Calculated properties

intermetallic NbPt2 (Immm) by hybrid DFT (HSE06) => mean density of states in a window of roughly ±0.2 eV centred on EF 0.412 states/eV per atom, average Fermi velocity 7.988 10⁵ m/s
Mo3Te5Se (R3) by rVV10 (remark: without LO-TO splitting) => highest phonon wavenumber at q = 0 (without LO–TO splitting) 284 1/cm
kesterite SnZnCu2Se4, +0.5% biaxial strain in the (100) plane by DFT (r2SCAN) => strain energy 0.262 meV per atom, mean in-plane normal stress in the tension-positive convention 0.362 GPa
intermetallic WRu2Ni (P4/mmm), +2% uniaxial strain along [001] by DFT (r2SCAN) => cell length a 3.792 angstrom, lattice parameter c 3.716 angstrom, density 13.82 g cm⁻³, average nearest-neighbour interatomic distance 2.655 angstrom, smallest first-neighbour distance of ruthenium 2.655 angstrom, longest center-to-vertex distance in the Ru coordination polyhedron 2.682 angstrom
intermetallic BaAgZnAl2 (Imm2) by AM05 => average volume per atom 23 Å³ per atom
Al5N2Sb2P (Cm) by hybrid DFT (HSE06) (remark: doubtful: it includes the strain energy of another functional's geometry) => alloy formation enthalpy from the Imm2 parent compounds Al5N2P3 and Al5N2Sb3 34.69 meV per atom
aluminum arsenide (AlAs) (P4_2/mnm), -2.4% uniaxial strain along [110] by PET-OMat-S (machine-learned potential) => average volume per atom 24 Å³ per atom; vs experiment: unstrained AlAs (F-43m): volume 22.67 Å³/atom (diffraction)
barium cobalt boride (BaCo2B2) (I4/mmm) by DFT (r2SCAN) => product of resistivity and electron mean free path along the c direction 35.61 10⁻¹⁶ Ω m²
intermetallic Mg2Co3Ga (R-3m), -1% biaxial strain in the (0001) plane by SevenNet-l3i5 (machine-learned potential) => average volume per atom 14 Å³ per atom
AuRb2Cs2I2Br (Cmmm) by DFT-PBEsol => isotropic shear modulus μ (Hill approximation) 5.07 GPa, modulus of elasticity (Hill average) 13.17 GPa, highest Γ-point phonon frequency of the simulation cell 85.86 1/cm, alloy formation enthalpy from the Cmmm parent compounds Cs2Rb2AuBr3 and Cs2Rb2AuI3 6.398 meV per atom, ν_VRH 0.300, longitudinal sound speed in the polycrystalline material 2.060 km/s
Ga4N2PAs (I-42m) by DFT-PBEsol => wavenumber of the lowest-lying optical phonon at the Brillouin zone centre (negative if imaginary) 111.2 1/cm, average lattice thermal conductivity at 300 K 23.76 W/(m·K), lattice contribution to the thermal conductivity normal to the c axis at 300 K 24.66 W/(m·K), κph ∥ c at 300 K 21.98 W/(m·K), isotopically pure lattice thermal conductivity κ_pure at 300 K, averaged over x, y and z 24.19 W/(m·K)
gamma′-Ni3Al (Pm-3m) by DFT (r2SCAN) => cell length a 3.526 angstrom, density 7.691 g cm⁻³, average nearest-neighbour interatomic distance 2.493 angstrom, smallest first-neighbour distance of nickel 2.493 angstrom, longest center-to-vertex distance in the Ni coordination polyhedron 2.493 angstrom; vs experiment: a = 3.57 Å (γ'), density 7.5 g/cm³
intermetallic Sc2AgSn (Fm-3m) by DFT-PBEsol => C44 56.54 GPa, Drude plasma energy ħω_p averaged over directions 2.450 eV, (ρλ)_avg over directions 15.07 10⁻¹⁶ Ω m², ν_VRH 0.349
Zn3AsBr3 (Pm) by PET-OMAD-S (machine-learned potential) => highest Γ-point phonon frequency of the simulation cell 301.7 1/cm
tantalum vanadium carbide (TaV2C2) (R-3m) by MACE-MPA-0 (machine-learned potential) => wavenumber of the lowest-lying optical phonon at the Brillouin zone centre (negative if imaginary) 139.6 1/cm
SnPbSSe (R3m), at 0.5 GPa by PET-OMAD-S (machine-learned potential) (remark: without LO-TO splitting) => highest phonon wavenumber at q = 0 (without LO–TO splitting) 216 1/cm
Cd5OTe4 (I-4m2) by r2SCAN+D3(BJ) => reciprocal of the direction-averaged inverse hole effective mass 0.674 m_e
indium aluminum phosphide (InAlP2) (I-42d), +3% biaxial strain in the (001) plane, other dimensions held by hybrid DFT (HSE06) (remark: without LO-TO splitting) => highest phonon wavenumber at q = 0 (without LO–TO splitting) 404 1/cm
antiperovskite SnSc3C by PET-OMAD-S (machine-learned potential) => average volume per atom 18 Å³ per atom
HgLaScCd (F-43m) by hybrid DFT (HSE06) (remark: without LO-TO splitting) => highest phonon wavenumber at q = 0 (without LO–TO splitting) 141 1/cm
RbLiMgSe2 (I-4m2) by SCAN0 => theoretical minimum direct energy gap 4.793 eV
MgGeN2O8 (C2/m) by MACE-MPA-0+D3(BJ) (machine-learned potential) (remark: doubtful: it relaxed to a cell whose proportions differ from the given one's by over 8%) => ΔHf -0.9 eV atom⁻¹
strontium cadmium fluoride (SrCdF4) (Cmc2_1) by WC (remark: doubtful: it relaxed to a cell whose proportions differ from the given one's by over 8%) => average volume per atom 15 Å³ per atom
LaInSiSn (Pmmm), on the lattice of LaInGaSn by DFT (r2SCAN) => average nearest-neighbour interatomic distance 3.233 angstrom, average distance from the Si site to its 12 nearest neighbors 3.312 angstrom
calcium aluminum oxide (Ca3AlO) (Pm-3m), on the lattice of Ca3InO by hybrid DFT (HSE06) => theoretical E_gap 0.0 eV
LiCsGeF6 (P312), +3% biaxial strain in the (0001) plane, other dimensions held by hybrid DFT (HSE06) (remark: without LO-TO splitting) => highest phonon wavenumber at q = 0 (without LO–TO splitting) 605 1/cm
CdK2SiTe4 (I-42m) by hybrid DFT (HSE06) => average volume per atom 34 Å³ per atom
TiCdTeO6 (P312) by SevenNet-0 (machine-learned potential) (remark: without LO-TO splitting) => highest phonon wavenumber at q = 0 (without LO–TO splitting) 623 1/cm
InAl3P2As2 (R3m), at 6 GPa by PET-OMat-S+D3(BJ) (machine-learned potential) => average volume per atom 21 Å³ per atom
scandium selenide (Sc2Se3) (C2/m) by MACE-MPA-0+D3(BJ) (machine-learned potential) => bulk modulus B0 54 GPa
RhAl3 (Pm-3m) by LDA (VWN) => mean density of states in a window of roughly ±0.2 eV centred on EF 0.306 states/eV per atom, average Fermi velocity 6.485 10⁵ m/s
PbGe3Se2Te2 (Cm) by SG4 => average volume per atom 25 Å³ per atom